* L12 Cu3Al: WC (remark: doubtful: it includes the strain energy of another functional's geometry) heat of formation -0.19 eV atom⁻¹; vs lab value: Cu3Al (phase not stated): formation enthalpy = -16.8 kcal/mol (298 K)
* Na2BaSnO4 (P-6m2): MACE-MPA-0 (machine-learned potential) heat of formation -1.78 eV atom⁻¹
* LiCu2SbI6 (P4/m): GGA-PBE heat of formation -0.10 eV atom⁻¹
* ordered Sr0.5Ca0.5ZrO3 (I-42m): r²SCAN heat of formation -3.61 eV atom⁻¹
* Ti3Cr2N5 (C2/m): MACE-MPA-0 (machine-learned potential) heat of formation -1.25 eV atom⁻¹
* ordered KIn0.5Ga0.5Cl3 (Fm-3m): PBE+D4 (remark: doubtful: it includes the strain energy of another functional's geometry) heat of formation -1.51 eV atom⁻¹
* CaHfO2S (P4/mmm): SevenNet-l3i5 (machine-learned potential) heat of formation -2.66 eV atom⁻¹
* FePt (Pm-3m): GGA-PBEsol (remark: not the ground state) heat of formation -0.01 eV atom⁻¹; vs lab value: FePt (P4/mmm): formation enthalpy = -45.9 kJ/mol (give or take 0.02)
* Pb2ZrSnO6 (Cm): r²SCAN (remark: doubtful: it includes the strain energy of another functional's geometry) heat of formation -2.24 eV atom⁻¹
* ordered LiBr0.5Cl0.5 (Imma): PET-MAD-S 1.6+D3(BJ) (machine-learned potential) heat of formation -2.02 eV atom⁻¹
* MoSSe (Imm2): PBE+D3(BJ) heat of formation -0.84 eV atom⁻¹
* Mg2TlCd (F-43m): MS2 heat of formation 0.03 eV atom⁻¹
* Mn4H5 (P-42m): TPSS (remark: doubtful: it includes the strain energy of another functional's geometry) heat of formation 0.07 eV atom⁻¹
* SnGe3Cl8 (P-6m2): r2SCAN+rVV10 (remark: doubtful: it includes the strain energy of another functional's geometry) heat of formation -0.78 eV atom⁻¹
* NbC (P63/mmc): PET-OMAD-S (machine-learned potential) heat of formation -0.55 eV atom⁻¹; vs lab value: NbC (Fm-3m): formation enthalpy = -138.9 kJ/mol (298 K)
* Pb2MgSeTe2 (I4mm): PET-OMat-S (machine-learned potential) heat of formation -0.57 eV atom⁻¹
* LiBiTe2 (R3m): GGA-PBEsol heat of formation -0.32 eV atom⁻¹
* LaYTa2O8 (C2): SevenNet-l3i5+D3(BJ) (machine-learned potential) heat of formation -3.29 eV atom⁻¹
* GeGaSbSe4 (I-4m2): MACE-MPA-0 (machine-learned potential) heat of formation -0.22 eV atom⁻¹
* AgZn3SbO6 (R-3c): SevenNet-l3i5 (machine-learned potential) heat of formation -1.06 eV atom⁻¹
* wurtzite BeTe (P63mc): GGA-PBE (remark: doubtful: the cell isn't fully relaxed) heat of formation -0.23 eV atom⁻¹
* TaW2 (Fmmm): MACE-MPA-0 (machine-learned potential) heat of formation -0.06 eV atom⁻¹
* PdNi3Ge2Si2 (Pm): GGA-PBEsol heat of formation -0.48 eV atom⁻¹
* InGaO3 (R-3c): MACE-MPA-0+D3(BJ) (machine-learned potential) heat of formation -1.85 eV atom⁻¹